formula, space group, case, functional, remark, mean atomic volume [A^3/atom], experiment
TaV₂Si₆, C222, under biaxial strain of +1.5% in the (001) plane, vdW-DF3-opt2, -, 14, -
Ti₄InPbN₂, P6̄m2, -, r2SCAN-L, -, 15, -
ordered VS₀.₅Se₁.₅, Pmn2₁, -, rev-vdW-DF2, -, 19, -
Ti5Ag3, P4/mmm, -, HSE06, doubtful, 17, -
Rb4HClBr2, P2/m, -, r2SCAN-L, -, 36, -
Y2Mn3OsSi4, P-4m2, -, PET-OMat-S (machine-learned potential), -, 16, -
pyrochlore bismuth stannate, -, under uniaxial strain of -2% in the [110] direction, r2SCAN, -, 14, -
triiron boride, I4̄2m, under biaxial strain of -1.5% in the (001) plane, PET-OMat-S (machine-learned potential), -, 9, -
CsLiGeF₆, P312, -, PBEsol, -, 17, -
InGa2AlP4, I-4, -, r2SCAN, -, 22, -
La4BiS7, P-4m2, -, PBEsol, -, 23, -
Y₂ZnSnO₆, C2/m, at 5 GPa, PBEsol, -, 12, -
SrSbS₄, P1̄, under biaxial strain of -1.5% in the (001) plane, MACE-MPA-0 (machine-learned potential), -, 26, -
Hf₂TiS₄Se₂, Cm, -, rev-vdW-DF2, -, 22, -
TaAg₆Sb, P4/mmm, -, MACE-MPA-0 (machine-learned potential), -, 19, -
Sc₂HfZr₃Al₆, C2, -, r2SCAN, -, 19, -
C₆F₁₅P, R3̄, at 3 GPa, r2SCAN+D3(BJ), -, 11, "C6F15P (R-3) at ambient pressure: volume 12.85 Å³/atom (100 K, diffraction)"
In₄NSb₃, I222, -, PBEsol, -, 24, -
ScIr₂Al, Fm3̄m, -, MS2, -, 15, -
Sn5Pb4Si3, P3m1, at 0.5 GPa, PBEsol, -, 32, -
Hg₃Bi₃Te₅Se, Cm, -, PBEsol, "doubtful: the cells may differ in a second way, such as a distortion that only some of them made, so their differences needn't come from the stated change", 30, -
beta-MoGe2, I4/mmm, -, OFR2, -, 15, MoGe2 (Pnma): volume 15.65 Å³/atom (diffraction)
lanthanum lutetium oxide, Pnma, -, MACE-MPA-0+D3(BJ) (machine-learned potential), -, 14, -
LiVPtZn, F4̄3m, -, HSE06, -, 13, -